CsBa₂SnS₄Cl (space group P2₁/c)
functional: DFT-PBE
computed minimum direct energy gap: 2.53 eV

delafossite silver indium oxide (space group R3̄m), geometry optimized with r2SCAN
functional: r2SCAN0
computed minimum direct energy gap: 3.57 eV
measured: smallest direct gap = 3.0 eV (3-layer polytype, powder, diffuse reflectance)

gallium tin sulfide Ga₄SnS₇ (space group Pc)
functional: revPBE
computed minimum direct energy gap: 2.25 eV
measured: band gap = 3.1 eV (monoclinic)

skutterudite CeOs₄P₁₂
functional: OFR2
computed minimum direct energy gap: 0.25 eV
measured: optical gap = 0.3 eV (filled skutterudite, optical)

SrGa2O4 (space group P21/c)
functional: PBE+D3
computed minimum direct energy gap: 3.16 eV

NaCl-type ytterbium monoselenide
functional: DFT-HSE06
computed minimum direct energy gap: 1.51 eV

CuCd(SeO3)2 (space group P21/c)
functional: r2SCAN0
computed minimum direct energy gap: 5.39 eV

2H-tungsten diselenide, geometry from r2SCAN plus rVV10 nonlocal correlation
functional: HSE06 with spin-orbit coupling
computed minimum direct energy gap: 1.68 eV
measured: smallest direct gap = 1.71 eV (2H, 77 K, A exciton transition energy, exciton binding not added)

sodium indium selenide NaInSe₂ (space group R3̄m), geometry optimized with r2SCAN
functional: r2SCAN0
computed minimum direct energy gap: 3.06 eV

strontium copper oxide SrCu₂O₂ (space group I4₁/amd), geometry optimized with r2SCAN
functional: PBE0
computed minimum direct energy gap: 3.88 eV
measured: band gap = 3.2 eV (p-type)

cobalt gallate (space group Imma), geometry optimized at the r²SCAN+U level
functional: HISS
computed minimum direct energy gap: 3.82 eV

praseodymium scandate (space group Pnma), geometry optimized with r2SCAN
functional: mBJ
remark: 4f levels left out
computed minimum direct energy gap: 5.31 eV
measured: band gap = 4.74 eV

orthorhombic yttrium orthoferrite
functional: BLYP
computed minimum direct energy gap: 0.55 eV
measured: band gap = 2.58 eV

potassium chromate(VI) (space group Pnma)
functional: HSEsol
computed minimum direct energy gap: 4.68 eV

layered perovskite strontium orthotitanate, geometry optimized with r2SCAN
functional: LC-ωPBE
computed minimum direct energy gap: 8.92 eV

KEuSiS₄ (space group P2₁)
functional: r2SCAN0
computed minimum direct energy gap: 2.23 eV
measured: band gap = 1.72 eV

lithium perchlorate (space group Pnma)
functional: DFT-HSE06
computed minimum direct energy gap: 8.44 eV

barium samarium indium selenide Ba₂SmInSe₅ (space group Cmc2₁)
functional: AM05
remark: 4f levels left out
computed minimum direct energy gap: 1.12 eV

demicheleite-(Cl) (BiSCl) (space group Pnma)
functional: B3LYP
remark: it relaxed far from the starting structure
computed minimum direct energy gap: 3.00 eV
measured: band gap = 1.89 eV (SbSI type)

Ag3CuS2 (space group I41/amd), on the r2SCAN structure
functional: mBJ
computed minimum direct energy gap: 1.01 eV
measured: band gap = 1.05 eV (room-temperature tetragonal, powder, 300 K, diffuse reflectance)

K₂FeGe₃Se₈ (space group P2₁), geometry from r2SCAN plus rVV10 nonlocal correlation
functional: DFT-HSE06
computed minimum direct energy gap: 2.25 eV
measured: band gap = 1.95 eV (monoclinic)

β-magnesium molybdate
functional: vdW-DF-cx
computed minimum direct energy gap: 3.72 eV
measured: band gap = 4.97 eV (single crystal, optical absorption edge)

tin selenohypodiphosphate (space group P2₁/c), geometry from r2SCAN plus rVV10 nonlocal correlation
functional: G0W0@HSE06
computed minimum direct energy gap: 2.24 eV
measured: band gap = 1.73 eV (single crystal)

antimony(III) fluoride (space group Ama2)
functional: HSEsol
computed minimum direct energy gap: 6.16 eV

skutterudite cobalt triarsenide (space group Im3̄), geometry optimized with r2SCAN
functional: mBJ
computed minimum direct energy gap: 0.29 eV
measured: band gap = 0.25 eV (thermal gap, approximate)

cesium antimonide Cs₂Sb (space group Pnma)
functional: rVV10
computed minimum direct energy gap: 0.29 eV

Bi2CdS4 (space group C2/m)
functional: revPBE
computed minimum direct energy gap: 1.71 eV

body-centered orthorhombic beryllium hydride
functional: vdW-DF3-opt2
computed minimum direct energy gap: 5.41 eV

Al2W3O12 (space group Pbcn)
functional: r2SCAN0
computed minimum direct energy gap: 7.45 eV

higher manganese silicide Mn₁₅Si₂₆, geometry optimized with r2SCAN
functional: DFT-HSE06
computed minimum direct energy gap: 0.43 eV
measured: band gap = 0.7 eV (single crystal, thermal gap, extrapolated to 0 K, corrected for MnSi precipitates, resistivity vs temperature)

M'-YTaO4 (space group P2/c), on the r2SCAN structure
functional: G0W0@r2SCAN, plus r2SCAN's shift by spin-orbit coupling
computed minimum direct energy gap: 6.71 eV
measured: YTaO4 (C2/c): band gap = 5.0 eV (transmittance)

EuCdGeSe₄ (space group Ama2), geometry from r2SCAN plus rVV10 nonlocal correlation
functional: DFT-HSE06
computed minimum direct energy gap: 1.57 eV
measured: band gap = 2.25 eV